HfTaO4 (space group No. 115) by DFT-PBE -> volume 11.0 Å^3/atom
PtPdSi2 (space group Pmn21), -3% biaxial strain in the (001) plane by SevenNet-0 (machine-learned potential) -> volume 14.9 Å^3/atom
PdTi austenite by DFT-PBE -> volume 16.0 Å^3/atom; vs observed: volume 16.08 Å³/atom (diffraction)
Pd2AgCu (space group No. 225) by PET-OMat-S (machine-learned potential) -> volume 15.2 Å^3/atom
thortveitite-type In2Ge2O7 by DFT-r2SCAN -> volume 13.0 Å^3/atom; vs observed: volume 12.73 Å³/atom (300 K, diffraction)
CdZnO2 (space group No. 156) by DFT-PBE -> volume 14.6 Å^3/atom
NdLaCo10 (space group No. 47) by MACE-MPA-0 (machine-learned potential) -> volume 14.4 Å^3/atom
Hg2Mg2S3Se (space group No. 156) by DFT-PBEsol -> volume 24.8 Å^3/atom
K2La2Sn3O10 (space group No. 139) by CHGNet 0.3.0 (machine-learned potential) -> volume 15.2 Å^3/atom
YN (space group No. 194), optimized from the NiAs prototype by DFT-PBE -> volume 15.1 Å^3/atom; vs observed: YN (Fm-3m): volume 14.65 Å³/atom (diffraction)
Zn3HgSe4 (space group No. 6) by MACE-MPA-0+D3(BJ) (machine-learned potential) -> volume 24.4 Å^3/atom
ZrMoSe4 (space group No. 10) by rVV10 -> volume 23.2 Å^3/atom
NaCl-type SnSe by DFT-PBE -> volume 27.7 Å^3/atom; vs observed: volume 27.27 Å³/atom (diffraction)
W2MoO9 (space group No. 65) by PET-MAD-S 1.6 (machine-learned potential) -> volume 14.9 Å^3/atom
α-Ga4GeO8, at a pressure of 3 GPa by BLYP -> volume 11.6 Å^3/atom; vs observed: Ga4GeO8 (C2/m) at ambient pressure: volume 10.84 Å³/atom (diffraction)
L12 Ag3Mg (space group Pm-3m) by DFT-PBE -> volume 18.0 Å^3/atom; vs observed: volume 17.34 Å³/atom (diffraction)